Simulation summary

When NiAl (Pm-3m) is measured, the volume is 11.96 Å³/atom (diffraction).
Task: estimate the r²SCAN result for NiAl (nickel monoaluminide) (P2₁3, cubic).
Answer: volume per atom 12.0 Å3/atom

Task: estimate the r²SCAN result for NdPaN₂Se (Pnnm, orthorhombic).
Answer: density 8.39 g/cm3 and signed distance to the hull of all other phases (positive above) 5 meV/atom